Calculated properties

ZrRu₂Si₂ [#139] | LDA (remark: doubtful: it includes the strain energy of another functional's geometry) | formation enthalpy -0.77 eV per atom
Zr₃Ir₆FeCo₂ [#12] | MS-B86bl (remark: not the ground state; doubtful: it includes the strain energy of another functional's geometry) | formation enthalpy -0.55 eV per atom
Ca₄SnAs [#123] | BEEF-vdW | formation enthalpy -0.74 eV per atom
Pb₃Zn₂S₅ [#166] | HSE06 (remark: doubtful: it includes the strain energy of another functional's geometry) | formation enthalpy -0.54 eV per atom
lithium nitrate [#155] | PBEsol | formation enthalpy -1.07 eV per atom; vs measured: LiNO3 (R-3c): formation enthalpy = -482.9 kJ/mol (298.15 K, National Bureau of Standards evaluation of thermochemical measurements)
TaNb₃Ti₂C₃ [#156] | PET-MAD-S 1.6 (machine-learned potential) | formation enthalpy -0.71 eV per atom
silver tricyanomethanide [#46] | GAM (remark: doubtful: it includes the strain energy of another functional's geometry) | formation enthalpy 0.38 eV per atom
ZnPtAl₅ [#123] | HSE06 (remark: doubtful: it includes the strain energy of another functional's geometry) | formation enthalpy -0.34 eV per atom
Sn₂CGe [#122] | PBEsol | formation enthalpy 0.51 eV per atom
Hg₂SnSiAs₄ [#82] | r²SCAN+D3(BJ)-ATM | formation enthalpy -0.04 eV per atom
Cs₂AuI [#160] | WC | formation enthalpy -0.91 eV per atom
Tl₂TiBr₆ [#12] | PBEsol | formation enthalpy -1.18 eV per atom
Cs₅AuBr₄ [#139] | PET-OMat-S (machine-learned potential) | formation enthalpy -1.60 eV per atom
SrRu₂As₂ [#139] | r2SCAN | formation enthalpy -0.78 eV per atom
Rh3Cu [P4/mmm] | HSE06 (remark: doubtful: it includes the strain energy of another functional's geometry) | formation enthalpy 0.05 eV per atom
Ta₄Rh₃Au [#139] | HSE06 | formation enthalpy -0.45 eV per atom